Calculated properties

ordered Zr0.75Hf0.25O2 (I-42m) by r²SCAN (remark: doubtful: two programs disagree under PBEsol) => lattice thermal conductivity at 300 K, averaged over x, y and z 3.617 W/m·K, mean κ_lat of the monoisotopic crystal at T = 300 K 3.622 W/m·K
Ta2O5 (Cmmm), +3.6% shear, axes [100] and [010] by PBEsol (remark: doubtful) => lattice thermal conductivity at 300 K, averaged over x, y and z 11.64 W/m·K, mean κ_lat of the monoisotopic crystal at T = 300 K 11.64 W/m·K [expt.: Ta2O5 (phase not stated): thermal conductivity 0.2 W/(m K) (thin film coating, photothermal displacement)]
BiKTe2 (R3m) by PET-MAD-S 1.6 (machine-learned potential) => lattice thermal conductivity at 300 K, averaged over x, y and z 1.153 W/m·K, in-plane (⊥ c) lattice thermal conductivity at 300 K 1.247 W/m·K, lattice thermal conductivity κ_L along c at 300 K 0.965 W/m·K, mean κ_lat of the monoisotopic crystal at T = 300 K 1.157 W/m·K
wurtzite MgTe by PBEsol => lattice thermal conductivity at 300 K, averaged over x, y and z 8.190 W/m·K, in-plane (⊥ c) lattice thermal conductivity at 300 K 7.779 W/m·K, lattice thermal conductivity κ_L along c at 300 K 9.014 W/m·K, mean κ_lat of the monoisotopic crystal at T = 300 K 8.414 W/m·K
chalcopyrite InCuS2 (I-42d), 1.5 GPa by r²SCAN (remark: doubtful: differences from other cells or methods may come from unequal k-meshes, smearings or other settings) => lattice thermal conductivity at 300 K, averaged over x, y and z 10.16 W/m·K, in-plane (⊥ c) lattice thermal conductivity at 300 K 9.926 W/m·K, lattice thermal conductivity κ_L along c at 300 K 10.64 W/m·K, mean κ_lat of the monoisotopic crystal at T = 300 K 10.21 W/m·K [expt.: InCuS2 (chalcopyrite, I-42d) at ambient pressure: thermal conductivity 0.037 W/(cm K)]
GeSiO4 (I41md), +2% uniaxial strain along [110] by PET-OMat-S+D3(BJ) (machine-learned potential) => lattice thermal conductivity at 300 K, averaged over x, y and z 24.91 W/m·K, in-plane (⊥ c) lattice thermal conductivity at 300 K 20.67 W/m·K, lattice thermal conductivity κ_L along c at 300 K 33.40 W/m·K, mean κ_lat of the monoisotopic crystal at T = 300 K 25.61 W/m·K
ordered Ga0.5Al0.5P (P-4m2) by PET-OMAD-S (machine-learned potential) => lattice thermal conductivity at 300 K, averaged over x, y and z 43.01 W/m·K, in-plane (⊥ c) lattice thermal conductivity at 300 K 45.44 W/m·K, lattice thermal conductivity κ_L along c at 300 K 38.14 W/m·K, mean κ_lat of the monoisotopic crystal at T = 300 K 43.93 W/m·K
zinc-blende ZnS (F-43m), -1% biaxial strain in the (111) plane by r²SCAN => lattice thermal conductivity at 300 K, averaged over x, y and z 37.50 W/m·K, in-plane (⊥ c) lattice thermal conductivity at 300 K 37.33 W/m·K, lattice thermal conductivity κ_L along c at 300 K 37.83 W/m·K, mean κ_lat of the monoisotopic crystal at T = 300 K 43.03 W/m·K [expt.: ZnS (cubic, F-43m): thermal conductivity 27 W/(m K) (single crystal, undoped); unstrained ZnS (F-43m): thermal conductivity 27 W/(m K) (300 K)]